Computed values

CuZr$_{2}$ in I4/mcm | PBEsol | density of states within about 0.2 eV of the Fermi level: 1.273 states/eV per atom
Zr$_{2}$CAl MAX phase in P6$_{3}$/mmc | revPBE | volume: 17.7 Å³/atom
MoSi2-type Al$_{2}$Os, -0.8% biaxial strain in the (001) plane | PBE | energy relative to the unstrained cell: 2.136 meV/atom | mean in-plane stress, positive in tension: -3.064 GPa
15R-zinc sulfide, -2.4% uniaxial strain along [11-20] | mBJ | mean electron mass: 0.27 m_e; vs measured: unstrained ZnS (phase not stated): electron mass 0.27 m_e (300 K, zincblende and wurtzite not distinguished)
indium nitride in P$\bar{6}$m2 | LAK | density of states within about 0.2 eV of the Fermi level: 0.046 states/eV per atom | energy relative to the wurtzite structure: 634.9 meV/atom
TaBiSr$_{2}$O$_{6}$ in Pmm2, at 6 GPa | r2SCAN | calculated smallest direct gap: 2.623 eV
β-Sn3N4 in P63/m, +3% biaxial strain in the (0001) plane | PET-MAD-S 1.6 (machine-learned potential) | energy relative to the unstrained cell: 20.59 meV/atom | mean in-plane stress, positive in tension: 6.530 GPa
Zr$_{6}$CN$_{3}$ in R3, +1.5% uniaxial strain along [0001] | PBE | volume: 14.9 Å³/atom
ordered Zr$_{0.2}$Ti$_{0.8}$N in I4/m | revPBE (remark: doubtful: it includes the strain energy of another functional's geometry) | energy of formation: -1.74 eV/atom
Hf3ZrO8 in Amm2, +1% uniaxial strain along [001] | LDA | calculated smallest direct gap: 4.366 eV
yttrium chloride, two-dimensional (2D) nanosheet | PBE | electron affinity: 3.26 eV
PtCrTi$_{2}$ in Fm$\bar{3}$m | PBEsol (remark: without LO-TO splitting) | top optical phonon: 282 cm-1
CoFeMn in I4mm, +2% uniaxial strain along [100] | LAK | density of states within about 0.2 eV of the Fermi level: 0.500 states/eV per atom | mean Fermi velocity: 4.037 10⁵ m/s | spin polarisation near the Fermi level: -32.03 % | largest spin moment on one atom: 3.182 μB
magnesium sulfate in Cmcm | PBEsol | volume: 11.0 Å³/atom; vs measured: volume 11.03 Å³/atom (300 K, diffraction)
Al$_{7}$Cu$_{3}$Co$_{2}$Ru$_{2}$ in P4mm, at 9 GPa | PBE | density of states within about 0.4 eV of the Fermi level: 0.383 states/eV per atom | spin polarisation near the Fermi level: 0.28 %
NiCoFe$_{2}$ in P4/mmm | PBEsol | lowest optical phonon at the zone centre (negative if imaginary): 189.2 cm⁻¹